Computed values

MACE-MPA-0 (machine-learned potential) gives NiAs-type scandium monotelluride (under uniaxial strain of +2.4% in the [0001] direction, other dimensions fixed) (remark: without LO-TO splitting) a highest-frequency Γ mode without LO–TO splitting of 161 cm-1.

r2SCAN meta-GGA gives VNb (space group Pm-3m, cubic) (remark: without LO-TO splitting) a highest-frequency Γ mode without LO–TO splitting of 242 cm-1.

GGA-PBEsol predicts that Heusler LiNi2Sn (remark: without LO-TO splitting) has a highest-frequency Γ mode without LO–TO splitting of 410 cm-1.

GGA-PBEsol predicts that osbornite (titanium nitride) (under uniaxial strain of +2.4% in the [111] direction, other dimensions fixed) (remark: without LO-TO splitting) has a highest-frequency Γ mode without LO–TO splitting of 512 cm-1.

PET-OMAD-S (machine-learned potential) gives tetragonal barium tungstate (remark: without LO-TO splitting) a highest-frequency Γ mode without LO–TO splitting of 910 cm-1. In the lab, BaWO4 (I41/a) shows a highest zone-centre phonon of 924 cm⁻¹ (scheelite, tetragonal, powder, Raman).

PET-OMAD-S (machine-learned potential) gives C54 titanium disilicide (space group Fddd, orthorhombic) (remark: without LO-TO splitting) a highest-frequency Γ mode without LO–TO splitting of 426 cm-1.

GGA-PBEsol predicts that ordered Ta0.25Nb0.75 (space group P4/mmm, tetragonal) (remark: without LO-TO splitting) has a highest-frequency Γ mode without LO–TO splitting of 216 cm-1.

PET-OMAD-S (machine-learned potential) gives Cu3TaTe4 (space group P-43m) (remark: without LO-TO splitting) a highest-frequency Γ mode without LO–TO splitting of 220 cm-1.

r2SCAN meta-GGA gives TaNbC (space group P3m1, trigonal) (remark: without LO-TO splitting) a highest-frequency Γ mode without LO–TO splitting of 635 cm-1.

r2SCAN meta-GGA predicts that α-Ti (space group P63/mmc) (-3.6% biaxial strain in the (0001) plane) (remark: without LO-TO splitting) has a highest-frequency Γ mode without LO–TO splitting of 200 cm-1.

GGA-PBEsol gives titanium diphosphide (TiP2) (space group P6/mmm, hexagonal) (remark: without LO-TO splitting) a highest-frequency Γ mode without LO–TO splitting of 248 cm-1.

PET-OMAD-S (machine-learned potential) predicts that PbAlGeH (space group P3m1, trigonal) (remark: without LO-TO splitting) has a highest-frequency Γ mode without LO–TO splitting of 1328 cm-1.

bond-order (force field) predicts that ZB gallium arsenide (-2.4% [110] uniaxial strain) (remark: without LO-TO splitting) has a highest-frequency Γ mode without LO–TO splitting of 311 cm-1. Experimentally, unstrained GaAs (F-43m) has a highest zone-centre phonon of 269.1 cm⁻¹ (polycrystal, 295 K, micro-Raman).

PET-OMAD-S (machine-learned potential) gives hcp Re (space group P63/mmc) (at 8 GPa) (remark: without LO-TO splitting) a highest-frequency Γ mode without LO–TO splitting of 162 cm-1.

GGA-PBE predicts that beta-Sn (space group I41/amd) (+3% biaxial strain in the (001) plane) (remark: without LO-TO splitting) has a highest-frequency Γ mode without LO–TO splitting of 111 cm-1. In the lab, Sn (β-Sn, I41/amd) shows a highest zone-centre phonon of 126.6 cm⁻¹ (Γ5 mode, zero-pressure value of fit to pressure data, Raman spectroscopy).

GGA-PBEsol gives rhombohedral germanium selenide (remark: without LO-TO splitting) a highest-frequency Γ mode without LO–TO splitting of 123 cm-1. As measured, GeSe (gamma, hexagonal layered, P63mc) has a highest zone-centre phonon of 269 cm⁻¹ (Raman spectroscopy).

GGA-PBEsol predicts that zinc-blende CdTe (space group F-43m) (+0.5% biaxial strain in the (001) plane) (remark: without LO-TO splitting) has a highest-frequency Γ mode without LO–TO splitting of 141 cm-1. In the lab, unstrained CdTe (F-43m) shows a highest zone-centre phonon of 141 cm⁻¹ (Raman scattering).

GGA-PBEsol predicts that zinc germanium nitride (ZnGeN2) (space group R-3m, rhombohedral) (-3.6% (0001) biaxial strain) (remark: without LO-TO splitting) has a highest-frequency Γ mode without LO–TO splitting of 676 cm-1. Experimentally, unstrained ZnGeN2 (Pna21) has a highest zone-centre phonon of 785.9 cm⁻¹ (single crystal, polarized micro-Raman).

MACE-MPA-0 (machine-learned potential) predicts that silver subfluoride (Ag2F) (space group P-3m1) (+2% uniaxial strain along [1-100], other dimensions held) (remark: without LO-TO splitting) has a highest-frequency Γ mode without LO–TO splitting of 235 cm-1.

GGA-PBEsol gives MoTa2C3 (space group P-3m1, trigonal) (remark: without LO-TO splitting) a highest-frequency Γ mode without LO–TO splitting of 679 cm-1.

GGA-PBEsol gives YBi2O4Cl (space group P4/mmm) (remark: without LO-TO splitting) a highest-frequency Γ mode without LO–TO splitting of 534 cm-1.

GGA-PBEsol gives GaAlBP3 (space group P3m1, trigonal) (remark: without LO-TO splitting) a highest-frequency Γ mode without LO–TO splitting of 705 cm-1.

DFT-LDA predicts that L10 PtZn (space group P4/mmm, tetragonal) (5 GPa) (remark: without LO-TO splitting) has a highest-frequency Γ mode without LO–TO splitting of 223 cm-1.

GGA-PBEsol gives half-Heusler titanium nickel tin (space group F-43m, cubic) (remark: without LO-TO splitting) a highest-frequency Γ mode without LO–TO splitting of 254 cm-1. Experimentally, it has a highest zone-centre phonon of 255 cm⁻¹ (Raman spectroscopy).